tetragonal Au2SiTe4 [#121] was studied in r2SCAN+rVV10, where its elastic constant (C11) equals 43.2 GPa, its elastic constant (C12) equals 32.8 GPa, its elastic constant (C13) equals 37.4 GPa, its elastic constant (C33) equals 65.5 GPa, its elastic constant (C44) equals 16.1 GPa and its elastic constant (C66) equals 9.6 GPa.

tetragonal CaLaYAg [#99] was studied in r2SCAN meta-GGA, where its bulk modulus equals 32 GPa.

Within r2SCAN meta-GGA, cubic Ti4CoNi [#216] is found to have a bulk modulus of 154 GPa.

Ba2In4Ga3Sn [P-4m2] was studied in r2SCAN meta-GGA, where its nearest neighbours (In–Ga) equals 2.70 Å, its nearest neighbours (In–Sn) equals 2.91 Å and its nearest neighbours (Ba–In) equals 3.72 Å.

Within r2SCAN+rVV10 shifted to the HSE06 gap, tetragonal UOCl4 [#87] is found to have a refractive index at 589 nm (across c) of 2.22 and a refractive index at 589 nm (along c) of 2.02.

Within r2SCAN meta-GGA, CuNbS3 [Pnma] is found to have a mean Bader basin volume (Cu) of 12.6 Å³, a mean Bader basin volume (Nb) of 12.1 Å³ and a mean Bader basin volume (S) of 25.0 Å³.

triclinic vanadium(IV) oxide [#1] was studied in r2SCAN+U, where its shear modulus equals 85.9 GPa, its Young's modulus equals 218 GPa, its Poisson ratio equals 0.27, its density equals 4.52 g/cm³, its hydrostatic bulk modulus equals 152 GPa and its universal anisotropy index equals 0.22. Experimentally, VO2 (P21/c) has a density of 4.65 g/cm³. Experimentally, VO2 (monoclinic M1, P21/c) has a bulk modulus of 213 GPa (300 K, high-pressure powder XRD).

The 121Sb Mössbauer spectrum of Ca2Sc3Sb4 [P21/c] was studied in r2SCAN+rVV10, where its mean isomer shift against InSb equals 1.33 mm/s.

Within r2SCAN meta-GGA, Hf2Ag3Au [P4mm] is found to have a formation energy of -0.15 eV/atom.

monoclinic LaTa2O5N [#7] was studied in r2SCAN meta-GGA, where its hole mass (at 15° from the normal to the bc plane) equals 1.4 m_e, its hole mass (at 15° from c) equals 4.0 m_e and its hole mass (along b) equals 13 m_e.

Within r2SCAN meta-GGA, tetragonal Cs2AuF6 [#139] is found to have a formation energy of -2.07 eV/atom.

monoclinic ordered K0.5Na0.5VO3 [#15] was studied in HSE06 hybrid DFT, where its calculated band gap equals 4.87 eV.